HSE06 gives Li3SrReN3 (space group R-3) a calculated smallest direct gap of 1.90 eV. PBE gives tetragonal EuAl2Te4 (space group I422) a maximum on-site magnetic moment of 6.94 Bohr magnetons, a spontaneous magnetization of 0.00 T and a min(E_non-FM) − EFM of -1 meV per magnetic atom. derived from r²SCAN and from AFQMC on cohesion (with the RPA's size correction) gives tetragonal SrCu2GeS4 (space group I-42m) an AFQMC cohesive energy density of 0.199 eV/Å³. r2SCAN predicts that WMnB (space group P4/m) has a ΔEf of -0.23 eV per atom. r2SCAN gives rhombohedral La9Ni2As6Te2 (space group R-3m) a mean atomic volume of 29.0 Å^3/atom. HSE06+D3 predicts that triclinic Na2BiO2Cl (space group P-1) has a calculated smallest direct gap of 3.12 eV and a density ρ of 5.17 g cm⁻³. r²SCAN+rVV10 gives CsNa2Bi (space group Fm-3m) a density ρ of 4.79 g cm⁻³, a formation energy ΔEcp relative to the most competing phases of 31 meV atom⁻¹ and a cohesive energy of 1.88 eV per atom. r²SCAN+rVV10 predicts that monoclinic ordered Cs0.25Rb0.5K0.25S (space group C2) has a magnetic moment of 0.00 μ_B/atom. r²SCAN+rVV10 gives KPt2Be (space group R-3m) a calculated band gap of 0.00 eV. r2SCAN gives tetragonal HfIr2Sn2Sb (space group P-4m2) a ΔEf of -0.65 eV per atom. r²SCAN+rVV10 gives orthorhombic Na2S3 (space group Cmc2_1) a bulk elastic modulus of 29 GPa. r²SCAN+U+rVV10 predicts that monoclinic Fe2OBr4 (space group C2/m) has a mean atomic volume of 24.6 Å^3/atom. r²SCAN+rVV10 gives monoclinic K2TlBiF6 (space group P2_1) a density ρ of 5.30 g cm⁻³, a formation energy ΔEcp relative to the most competing phases of 41 meV atom⁻¹ and a cohesive energy of 3.85 eV per atom. HSE06 gives orthorhombic NaHS (space group Imm2) a calculated band gap of 4.39 eV. r²SCAN+rVV10 gives Cs2LiCoF6 (space group P-3m1) a mean atomic volume of 15.9 Å^3/atom. r2SCAN predicts that trigonal Cd2AuScTe4 (space group P-3m1) has a mean atomic volume of 34.7 Å^3/atom. RPBE predicts that tetragonal K2PtAt6 (space group P4/mnc) (compare: unasked) has a V_RPBE of 48.44 Å^3/atom and a RPBE formation energy of -0.585 eV per atom. r2SCAN gives Mo3S4 (space group R-3) a density ρ of 5.11 g cm⁻³, a formation energy ΔEcp relative to the most competing phases of 51 meV atom⁻¹, a cohesive energy of 4.89 eV per atom and a total DOS at the Fermi energy of 0.58 per eV per atom. In the lab, it shows a density of 5.2 g/cm³ (X-ray density from lattice parameters). r2SCAN gives monoclinic ordered Cs0.5Rb0.25K0.25O (space group C2) (gap: HSE06, wavelength: 589, thickness: 500) a calculated Kane energy EP of the lowest direct interband transition of 0.00 eV. PBE predicts that monoclinic Cs2CdBr4 (space group P2_1/m) has a mean atomic volume of 45.4 Å^3/atom. In experiments on Cs2CdBr4 (Pnma), the volume is 40.60 Å³/atom (diffraction). r²SCAN+rVV10 gives orthorhombic CsCuCd2Te3 (space group P222_1) a density ρ of 5.56 g cm⁻³, a formation energy ΔEcp relative to the most competing phases of 57 meV atom⁻¹ and a cohesive energy of 2.75 eV per atom. r2SCAN predicts that Al9O3N7 (space group R3m) has a shear modulus of 124 GPa and an E of 311 GPa. r2SCAN predicts that tetragonal NaSiBO4 (space group I-4) has a density ρ of 2.78 g cm⁻³. r²SCAN+U gives trigonal MgV4O5 (space group P3m1) a density ρ of 5.16 g cm⁻³ and a formation energy ΔEcp relative to the most competing phases of 22 meV atom⁻¹. HSE06 predicts that NaNO (space group C2/m) has a ΔEf of -0.69 eV per atom. r2SCAN predicts that orthorhombic KTcAuH9 (space group Imm2) has a H Bader charge of -0.20 e. r2SCAN predicts that orthorhombic La3Ni4Ge4 (space group Immm) has a density ρ of 7.36 g cm⁻³, a formation energy ΔEcp relative to the most competing phases of -3 meV atom⁻¹, a cohesive energy of 4.91 eV per atom and a total DOS at the Fermi energy of 0.76 per eV per atom. r2SCAN gives tetragonal V2H (space group P4_2/m) a maximum on-site magnetic moment of 0.23 Bohr magnetons, a spontaneous magnetization of 0.00 T, a modulus of the electron spin polarization P(EF) of 0.0 % and a min(E_non-FM) − EFM of 0.0 meV per magnetic atom. HSE06 predicts that trigonal GeSi3As (space group P-3m1) has a calculated band gap of 0.60 eV. PBEsol+DMFT at 600 K with no U on the anions, paramagnetic predicts that monoclinic Li2NiF5 (space group C2/m) (double counting: following, kelvin: 600) has an Eg (DMFT, paramagnetic) of 0.0 eV, a mass enhancement m*/m from DFT+DMFT of 2.8, a Sommerfeld parameter γ per f.u. in dynamical mean-field theory (DMFT) of 9.3 mJ/(mol K²), a maximum persistent local magnetic moment along one axis in the paramagnetic state (DMFT) of 0.8 Bohr magnetons and a largest equal-time local moment along one axis in DMFT of 1.33 Bohr magnetons. r²SCAN+rVV10 gives rhombohedral CdC6I2 (space group R-3m) a density ρ of 4.38 g cm⁻³, a formation energy ΔEcp relative to the most competing phases of 11 meV atom⁻¹, a cohesive energy of 5.84 eV per atom and a total DOS at the Fermi energy of 0.00 per eV per atom. r²SCAN+rVV10 predicts that rhombohedral B2As4O9 (space group R3) has a density ρ of 3.40 g cm⁻³, a formation energy ΔEcp relative to the most competing phases of 81 meV atom⁻¹ and a cohesive energy of 5.01 eV per atom.